Computed values

[MACE-MPA-0 (machine-learned potential)] TiSn₂GeO₈ (space group P1̄, No. 2): volume = 11 Å³ per atom
[HSE] Al₂NP (112̄0) surface (space group P3m1, No. 156), 8.7-Å-thick slab: theoretical smallest direct gap = 1.964 eV
[GGA-PBEsol] AuCu3-type LuGa₃ (111) surface, 12.0-Å-thick slab: density of states within about 0.2 eV of the Fermi level = 0.359 states/eV per atom
[GGA-PBE] MnP, (001)-oriented film, thickness ≈ 9 Å, B substituted for the outermost P: mean distance to the nearest neighbour = 2.163 Å, height between the outermost atoms = 6.607 Å, distance from a replaced site to the nearest atom of the rest of the film = 2.066 Å
[LDA] MgRuN₂ (space group R3m, No. 160), neutral point defect Hᵢ, supercell of 28 atoms: density of states within about 0.4 eV of the Fermi level = 0.501 states/eV per atom
[HSEsol] ordered W₀.₅Mo₀.₅Te₀.₅S₁.₅, ultrathin sheet: theoretical band gap = 0.5 eV
[r2SCAN+rVV10] CrB4 (space group Immm), (110) surface, 9.6 Å film (remark: doubtful): work function = 5.4 eV
[SevenNet-l3i5 (machine-learned potential)] Ta3Sn (space group Pm-3n): volume = 19 Å³ per atom [experiment: volume 18.36 Å³/atom (diffraction)]
[r²SCAN] tetragonal HfO₂ (100) surface, 8.8-Å-thick slab: mean distance to the nearest neighbour = 2.043 Å, distance between the film's outermost nuclei = 7.257 Å
[PBE+D3(BJ)] HfReS₂Se₂ (space group P6̄m2, No. 187), neutral point defect V(Se), 24 atoms per supercell, pure elements as reference: defect formation energy = 2.6 eV
[RPBE] FePdSi₂ (space group P2₁, No. 4) (remark: doubtful: it includes the strain energy of another functional's geometry): energy of formation = -0.3 eV per atom
[PBE+D3(BJ)] 2H-WSe2 (space group P63/mmc), neutral W vacancy, under +2.4% of biaxial strain in the (0001) plane, 24-atom cell: mean outward shift of the defect site's first shell of neighbours = -0.015 Å, largest shift of a host atom = 0.048 Å
[PBE+rVV10L] WSeTe (space group P3̄m1, No. 164), ultrathin sheet, number of layers: 2: ionization potential = 4.1 eV
[GGA-PBEsol] Cs2SiCl3F3 (space group Fmm2): mean electron mass = 0.57 electron masses
[TPSS] ZnAl₆SnN₈ (space group Pm, No. 6), neutral point defect V(N) (site 3 of 6), supercell of 32 atoms (remark: doubtful: the moment doesn't fit the electron count, so bands are partly filled on this k-mesh): theoretical widest gap near the Fermi level = 2.082 eV, theoretical gap between filled and empty levels = 0.000 eV
[GGA-PBEsol] InAlBN₃ (space group Cm, No. 8), neutral point defect In(Al) (site 1 of 2), supercell of 36 atoms: mean outward shift of the defect site's first shell of neighbours = 0.202 Å, largest shift of a host atom = 0.300 Å
[GGA-PBE] RuNiAl₂ (110) surface (space group P4/mmm, No. 123), 6.3-Å-thick slab: work function = 4.8 eV
[PET-OMat-S (machine-learned potential)] YAl₂InN₄ (space group P2/m, No. 10): volume = 11 Å³ per atom
[GGA-PBEsol] HfTi₂N₃ (space group P3̄m1, No. 164) (remark: doubtful: it includes the strain energy of another functional's geometry): energy of formation = -1.9 eV per atom
[HSE] GeSb₂STe₃ (space group R3m, No. 160), ultrathin sheet, layer number N = 1: theoretical smallest direct gap = 0.736 eV
[SevenNet-l3i5 (machine-learned potential)] ScTaRuFe (110) surface (space group P4mm, No. 99), 8.7-Å-thick slab: surface energy = 1.6 J/m²
[GGA-PBEsol] AlVC₂ (space group P6₃mc, No. 186): theoretical band gap = 0.6 eV
[r2SCAN+D3(BJ)] ZrScAg₃Hg₃ (space group Pm, No. 6): density of states within about 0.4 eV of the Fermi level = 0.570 states/eV per atom
[PET-OMat-S (machine-learned potential)] AuInTe₂ (space group R3m, No. 160): shear modulus (Hill average) = 10.72 GPa, Young's modulus (Hill average) = 28.69 GPa, elastic constant C11 = 68.60 GPa, elastic constant C12 = 42.72 GPa, elastic constant C13 = 10.61 GPa, elastic constant C33 = 33.55 GPa